Calculated properties

Task: estimate the DFT (r2SCAN) result for A15 SnTa3 (-1% uniaxial strain along [111]).
Answer: unit cell dimension a 5.295 Å, density ρ 14.80 g/cc, mean NN distance 2.725 Å, shortest Sn–neighbor distance in the first coordination shell 2.954 Å and maximum distance from Sn to its first-shell neighbors 2.967 Å
Measurements on unstrained SnTa3 (A15, Pm-3n) find a = 5.276 Å.

Task: estimate the hybrid DFT (HSE06) result for BaCO3 (barium carbonate) [R3m].
Answer: unit cell dimension a 5.336 Å, lattice constant c 9.289 Å, density ρ 4.292 g/cc, mean NN distance 1.576 Å, shortest Ba–neighbor distance in the first coordination shell 2.734 Å and maximum distance from Ba to its first-shell neighbors 2.872 Å
As measured, BaCO3 (Pnma) has a density of 4.3 g/cm³ (synthetic).

Task: estimate the DFT (PBEsol) result for Ag5InF8 [C2/m].
Answer: unit cell dimension a 9.687 Å, unit-cell parameter b 7.383 Å, lattice constant c 7.076 Å, density ρ 6.135 g/cc, mean NN distance 2.202 Å and lattice angle β of the conventional cell 120.4 degrees

Task: estimate the hybrid DFT (HSE06) result for Al2In2SbAs3 [P-4m2] (-1.5% uniaxial strain along [001]).
Answer: unit cell dimension a 4.264 Å, lattice constant c 11.81 Å, density ρ 4.871 g/cc, mean NN distance 2.564 Å, shortest As–neighbor distance in the first coordination shell 2.496 Å and maximum distance from As to its first-shell neighbors 2.634 Å

Task: estimate the hybrid DFT (HSE06) result for Fr2MoOI5 [I4mm] (-3% uniaxial strain along [110]) (remark: not the ground state).
Answer: unit cell dimension a 8.262 Å, lattice constant c 11.90 Å, density ρ 4.878 g/cc, mean NN distance 2.855 Å, shortest Fr–neighbor distance in the first coordination shell 4.125 Å and maximum distance from Fr to its first-shell neighbors 4.266 Å

Task: estimate the DFT (r2SCAN) result for AlIrTa [P-62m].
Answer: unit cell dimension a 7.431 Å, lattice constant c 2.922 Å, density ρ 14.27 g/cc and mean NN distance 2.664 Å

Q: What does hybrid DFT (HSE06) give for kesterite copper zinc germanium sulfide?
A: The unit cell dimension a is 5.355 Å, the lattice constant c is 10.56 Å, the density ρ is 4.314 g/cc, the mean NN distance is 2.275 Å, the shortest S–neighbor distance in the first coordination shell is 2.241 Å and the maximum distance from S to its first-shell neighbors is 2.342 Å.
Measurements on it find a = 5.342, c = 10.51 Å (X-ray diffraction). Measurements on Cu2ZnGeS4 (orthorhombic, Pmn21) find a density of 4.37 g/cm³ (experimental density).

Task: estimate the rVV10 result for LiS8 [P-1].
Answer: unit cell dimension a 5.194 Å, density ρ 2.258 g/cc, mean NN distance 1.995 Å, shortest S–neighbor distance in the first coordination shell 1.920 Å and maximum distance from S to its first-shell neighbors 1.936 Å

Q: What does DFT (r2SCAN) give for AlInSbBi [Pmm2] (-0.8% biaxial strain in the (010) plane)?
A: The unit cell dimension a is 4.511 Å, the unit-cell parameter b is 4.602 Å, the lattice constant c is 6.420 Å, the density ρ is 5.887 g/cc, the mean NN distance is 2.744 Å and the shortest Al–neighbor distance in the first coordination shell is 2.694 Å.

Q: What does r²SCAN+D3(BJ) give for TaZrSe4 [C2/m]?
A: The unit cell dimension a is 6.295 Å, the unit-cell parameter b is 3.634 Å, the lattice constant c is 12.40 Å, the density ρ is 6.886 g/cc, the mean NN distance is 2.638 Å and the average distance between Zr and its 6 nearest neighbours is 2.660 Å.

Task: estimate the DFT (r2SCAN) result for Zr3N4 (zirconium(IV) nitride) [R-3m] (+1.6% biaxial strain in the (0001) plane).
Answer: unit cell dimension a 3.490 Å, lattice constant c 24.99 Å, density ρ 6.233 g/cc, mean NN distance 2.173 Å, shortest Zr–neighbor distance in the first coordination shell 2.075 Å and maximum distance from Zr to its first-shell neighbors 2.305 Å
In experiments on unstrained Zr3N4 (phase not stated), the density is 5.9 g/cm³.

Q: What does DFT (r2SCAN) give for BaBiO2I [I4mm]?
A: The unit cell dimension a is 4.136 Å, the lattice constant c is 14.47 Å, the density ρ is 6.777 g/cc and the mean NN distance is 2.611 Å.

Task: estimate the DFT (r2SCAN) result for CoCa4 [Pm-3m].
Answer: unit cell dimension a 5.533 Å, density ρ 2.150 g/cc, mean NN distance 2.996 Å and average distance between Co and its 6 nearest neighbours 2.766 Å

Task: estimate the HSE06+D3 result for TeAsCl [P63mc] (+2.4% uniaxial strain along [1-100]).
Answer: unit cell dimension a 3.935 Å, lattice constant c 12.30 Å, density ρ 4.864 g/cc, mean NN distance 2.747 Å, shortest Te–neighbor distance in the first coordination shell 2.739 Å and maximum distance from Te to its first-shell neighbors 2.761 Å

Task: estimate the DFT (r2SCAN) result for FeB (iron monoboride) [P-6m2] (+1.5% biaxial strain in the (11-20) plane).
Answer: unit cell dimension a 2.654 Å, lattice constant c 2.714 Å, density ρ 6.771 g/cc, mean NN distance 2.036 Å, shortest Fe–neighbor distance in the first coordination shell 2.036 Å and maximum distance from Fe to its first-shell neighbors 2.047 Å
Measurements on unstrained FeB (Pnma) find a density of 6.75 g/cm³.

Q: What does DFT (r2SCAN) give for fluorite-type CoSi2 [Fm-3m] (-1% biaxial strain in the (111) plane)?
A: The unit cell dimension a is 5.294 Å, the density ρ is 5.155 g/cc, the mean NN distance is 2.289 Å, the shortest Co–neighbor distance in the first coordination shell is 2.289 Å, the maximum distance from Co to its first-shell neighbors is 2.303 Å and the lattice strain Δd/d0 of the (111) planes is 0.798 %.
Measurements on unstrained CoSi2 (CaF2 type (C1), Fm-3m) find a = 5.367 Å (X-ray diffraction). Measurements on unstrained CoSi2 (cubic, Fm-3m) find a density of 4.95 g/cm³.

Q: What does DFT (r2SCAN) give for ZrHf3N [Pm-3m]?
A: The unit cell dimension a is 4.511 Å, the density ρ is 11.59 g/cc and the mean NN distance is 2.442 Å.

Task: estimate the hybrid DFT (HSE06) result for gamma-cesium lead triiodide [Pnma] (-1% biaxial strain in the (001) plane).
Answer: unit cell dimension a 10.69 Å, unit-cell parameter b 4.813 Å, lattice constant c 18.25 Å, density ρ 5.099 g/cc, mean NN distance 3.333 Å and shortest Cs–neighbor distance in the first coordination shell 3.943 Å
Experimentally, CsPbI3 (Pnma) has a = 10.434, b = 4.79, c = 17.761 Å (293 K, diffraction, on the paper's own axes).

Q: What does r²SCAN+rVV10 give for Ag2WS4 [I-42m]?
A: The unit cell dimension a is 5.910 Å, the lattice constant c is 9.601 Å, the density ρ is 5.227 g/cc, the mean NN distance is 2.318 Å, the shortest S–neighbor distance in the first coordination shell is 2.237 Å and the maximum distance from S to its first-shell neighbors is 2.520 Å.

Task: estimate the hybrid DFT (HSE06) result for Pb3STe2 [C2/m].
Answer: unit cell dimension a 7.750 Å, unit-cell parameter b 4.475 Å, lattice constant c 10.96 Å, density ρ 7.938 g/cc, mean NN distance 3.132 Å and average distance between Te and its 6 nearest neighbours 3.235 Å

Task: estimate the DFT (r2SCAN) result for MoW2Ta3 [P4/mmm].
Answer: unit cell dimension a 3.222 Å, lattice constant c 9.670 Å, density ρ 16.65 g/cc and mean NN distance 2.788 Å

Task: estimate the r²SCAN+rVV10 result for HfZrS3Te [P3m1] (-0.5% biaxial strain in the (0001) plane).
Answer: unit cell dimension a 3.706 Å, lattice constant c 12.48 Å, density ρ 5.519 g/cc, mean NN distance 2.606 Å, shortest Zr–neighbor distance in the first coordination shell 2.530 Å and maximum distance from Zr to its first-shell neighbors 2.530 Å

Q: What does DFT (r2SCAN) give for AlIn2N3 [P3m1]?
A: The unit cell dimension a is 3.381 Å, the lattice constant c is 8.388 Å, the density ρ is 5.973 g/cc, the mean NN distance is 2.017 Å, the shortest Al–neighbor distance in the first coordination shell is 1.857 Å and the maximum distance from Al to its first-shell neighbors is 2.025 Å.

Task: estimate the DFT (r2SCAN) result for Zr2TaNbGe2 [Immm] (+1.5% biaxial strain in the (001) plane).
Answer: unit cell dimension a 3.901 Å, unit-cell parameter b 3.953 Å, lattice constant c 14.81 Å, density ρ 8.747 g/cc, mean NN distance 2.794 Å and shortest Nb–neighbor distance in the first coordination shell 2.777 Å

Q: What does DFT (r2SCAN) give for Zr2N2Te [P63/mmc] (at 15 GPa)?
A: The unit cell dimension a is 3.607 Å, the lattice constant c is 13.62 Å, the density ρ is 7.317 g/cc, the mean NN distance is 2.293 Å, the shortest Te–neighbor distance in the first coordination shell is 2.980 Å and the maximum distance from Te to its first-shell neighbors is 3.607 Å.

Task: estimate the DFT (r2SCAN) result for Bi2GeO5 [Cmc21].
Answer: unit cell dimension a 15.72 Å, unit-cell parameter b 5.519 Å, lattice constant c 5.401 Å, density ρ 8.088 g/cc and mean NN distance 1.956 Å
Experimentally, it has a = 15.667, b = 5.493, c = 5.376 Å (diffraction, on the paper's own axes).

Q: What does DFT (r2SCAN) give for CuV3 [Cmmm] (at 5 GPa)?
A: The unit cell dimension a is 3.058 Å, the unit-cell parameter b is 3.865 Å, the lattice constant c is 8.418 Å, the density ρ is 7.222 g/cc, the mean NN distance is 2.464 Å and the shortest V–neighbor distance in the first coordination shell is 2.464 Å.

Task: estimate the DFT (r2SCAN) result for ZnPt3O6 [Cmmm].
Answer: unit cell dimension a 7.112 Å, unit-cell parameter b 9.937 Å, lattice constant c 3.173 Å, density ρ 11.06 g/cc and mean NN distance 2.012 Å

Task: estimate the DFT (r2SCAN) result for AlIn6As6Sb [R3m] (at 2 GPa).
Answer: unit cell dimension a 4.272 Å, lattice constant c 73.48 Å, density ρ 5.522 g/cc, mean NN distance 2.593 Å, shortest As–neighbor distance in the first coordination shell 2.430 Å and maximum distance from As to its first-shell neighbors 2.619 Å

Task: estimate the hybrid DFT (HSE06) result for Sn3Rh3Zr3Li2Na [Imm2].
Answer: unit cell dimension a 4.574 Å, unit-cell parameter b 13.72 Å, lattice constant c 6.482 Å, density ρ 7.961 g/cc, mean NN distance 2.772 Å and shortest Na–neighbor distance in the first coordination shell 2.822 Å

Task: estimate the DFT (r2SCAN) result for Ta2ZrHfGe2 [I4mm] (+1% uniaxial strain along [110]).
Answer: unit cell dimension a 3.883 Å, lattice constant c 14.77 Å, density ρ 11.59 g/cc, mean NN distance 2.769 Å, shortest Ge–neighbor distance in the first coordination shell 2.778 Å and maximum distance from Ge to its first-shell neighbors 2.826 Å

Q: What does DFT (r2SCAN) give for V2CdZnCu2O8 [C2/m]?
A: The unit cell dimension a is 8.787 Å, the unit-cell parameter b is 5.804 Å, the lattice constant c is 6.408 Å, the density ρ is 5.434 g/cc, the mean NN distance is 1.818 Å and the lattice angle β of the conventional cell is 90.35 degrees.